Computed values

r2SCAN meta-GGA gives a N-for-O substitution in calcite-type CrBO3 (site fraction 1/24) a total spin magnetic moment of the cell of 23 μ_B and a largest on-site spin moment of 2.900 μ_B.
r2SCAN meta-GGA gives rhombohedral RbO3Br (11-20) (space group R3m) (d_slab = 9.2 Å) a mean nearest-neighbour distance of 1.923 Å, a slab thickness d between the centres of the outermost atoms of 8.377 Å and a minimum nearest-neighbour distance of 1.653 Å.
r2SCAN meta-GGA predicts that ScInN2 (space group P3m1) has a conduction-band effective mass of 0.22 mₑ.
r2SCAN meta-GGA gives rhombohedral TiNbC2 (11-20) (space group R-3m) (d_slab = 6.2 Å) (remark: doubtful: it includes the strain energy of another functional's geometry) a surface energy of 3.56 J m-2.
PBE0 predicts that trigonal MgCdZn4O6 (space group P3m1) has a calculated widest band gap in the vicinity of the Fermi level of 2.466 eV and a calculated energy of the lowest unoccupied state relative to the highest occupied state of 2.466 eV.
DFT (PBE) predicts that a Bi-for-Pb substitution in trigonal Ag5Pb2O6 (space group P-31m) (site fraction 1/4) has a mean density of states in a window of roughly ±0.4 eV centred on EF of 0.079 states/eV per atom.
vdW-DF2 gives hexagonal LuS (10-10) (space group P6_3/mmc) (d_slab = 18.8 Å) a work function Φ of 3.41 eV.
DFT-LDA predicts that the (11-20) surface of Au3AgIn (space group P3m1) (6.9 Å film) has a work function Φ of 4.90 eV.
r2SCAN meta-GGA predicts that monoclinic MgZnCd6S3Se5 (space group Cm) has a calculated bandgap energy of 1.32 eV.
HSE06@PBE gives a neutral Pt antisite on the Hf site in monoclinic HfPtS2Se2 (space group Pm) (cell size N_atoms = 24) a calculated widest band gap in the vicinity of the Fermi level of 1.199 eV and a calculated energy of the lowest unoccupied state relative to the highest occupied state of 1.199 eV.
BLYP gives diamond cubic Si an average volume per atom of 21.2 A^3/atom. As measured, Si (Fd-3m) has a volume of 20.02 Å³/atom (diffraction).
DFT (PBE) predicts that the (001) surface plane of argutite (GeO2) (d_slab = 5.8 Å) (remark: doubtful) has a surface energy of 0.91 J m-2.
DFT (PBEsol) gives a neutral Y vacancy in YSeH (space group P-6m2) (24-atom cell) a mean outward relaxation of the nearest neighbours around the defect of 0.055 Å and a largest displacement of a host atom of 0.055 Å.
MACE-MPA-0 (machine-learned potential) gives NaCl-type SnSe a formation energy from the elements of -0.44 eV per atom. When SnSe (Pnma) is measured, the formation enthalpy is -88.7 kJ/mol, or -0.45966 eV/atom.
r²SCAN+rVV10 gives triclinic MoTe4Br (space group P-1) a unit cell dimension a of 6.848 Å, a b lattice parameter of 7.890 Å, a cell parameter along the c axis of 7.955 Å, a ρ_calc of 6.218 g/cm³, a mean nearest-neighbour distance of 2.758 Å and a mean layer spacing of 6.597 Å.
r2SCAN meta-GGA gives RbNiCl3 (space group P63/mmc) a ρ_calc of 3.339 g/cm³, a mean nearest-neighbour distance of 2.622 Å, a unit cell dimension a of 6.985 Å, a cell parameter along the c axis of 5.898 Å and a mean separation ⟨d⟩ between rubidium and its 12 closest neighbors of 3.567 Å. As measured, it has a = 6.955, c = 5.906 Å (diffraction).
r2SCAN meta-GGA gives orthorhombic RuCo2NiSi8 (space group Cmmm) a mean density of states in a window of roughly ±0.4 eV centred on EF of 0.306 states/eV per atom.
DFT (PBEsol) gives α-quartz-type CO2 (0001) (d_slab = 4.6 Å) a calculated bandgap energy of 5.40 eV.
r²SCAN+D3(BJ)-ATM predicts that rhombohedral CsKPtCl3Br3 (11-20) (space group R3m) (d_slab = 3.7 Å) (remark: doubtful: it includes the strain energy of another functional's geometry) has a surface energy of 0.17 J m-2.
HSE06+D3(BJ) gives hexagonal InGaSeTe (space group P-6m2) a calculated widest band gap in the vicinity of the Fermi level of 0.962 eV and a calculated energy of the lowest unoccupied state relative to the highest occupied state of 0.962 eV.
DFT (PBEsol) predicts that monoclinic SrCu2N2 (110) (space group P2/m) (d_slab = 5.0 Å) has a work function Φ of 2.65 eV.
Stillinger-Weber (force field) predicts that cubic Zn3CdS4 (space group P-43m) has an average volume per atom of 21.1 A^3/atom.
DFT (PBE) predicts that trigonal Y3C2I (11-20) (space group P-3m1) (d_slab = 3.7 Å) has a surface energy of 0.89 J m-2.
PET-OMat-S+D3(BJ) (machine-learned potential) gives trigonal HgZn2Te3 (space group P3m1) (remark: without LO-TO splitting) a top zone-centre optical mode of 186 cm^-1.
HSE06@PBE gives rutile HfO2 (001) (d_slab = 8.0 Å) a calculated bandgap energy of 4.79 eV. In the lab, bulk HfO2 (monoclinic, P21/c) shows a band gap of 5.7 eV.
PET-OMAD-S (machine-learned potential) predicts that a two-dimensional structure of Sb2Se3 has a formation energy from the elements of -0.21 eV per atom.
PET-OMat-S (machine-learned potential) gives cubic MoRuSi (space group F-43m) an average volume per atom of 16.3 A^3/atom.
WC predicts that cubic ZnTe (110) (space group F-43m) (d_slab = 6.6 Å) (remark: doubtful: it includes the strain energy of another functional's geometry) has a surface energy of 0.42 J m-2. As measured, it has a surface energy of 0.56 J/m² ((110) face, fracture energy, fracture experiments).
PBE+D3(BJ) predicts that InGaAl2O6 (space group R3) has an average volume per atom of 10.0 A^3/atom.
DFT (PBE) predicts that the (110) surface of Na2CoFeF6 (space group C2/m) (8.9 Å film) has a largest on-site spin moment of 3.443 μ_B.
HSE06@PBE predicts that the (010) surface of Au2O3 (space group Fdd2) (13.0 Å film) (remark: doubtful: the step to a band edge, which was taken from another method's bands, may not hold here) has an ionisation energy of 7.53 eV.
r2SCAN meta-GGA predicts that a Pb-for-Ti substitution in tetragonal TiZrCN (space group P4/mmm) (site fraction 1/8) has a unit cell dimension a of 3.245 Å, a cell parameter along the c axis of 4.491 Å, a mean distance between the dopant and its 6 nearest neighbours of 2.496 Å and a relative change in volume per atom of 3.776 %.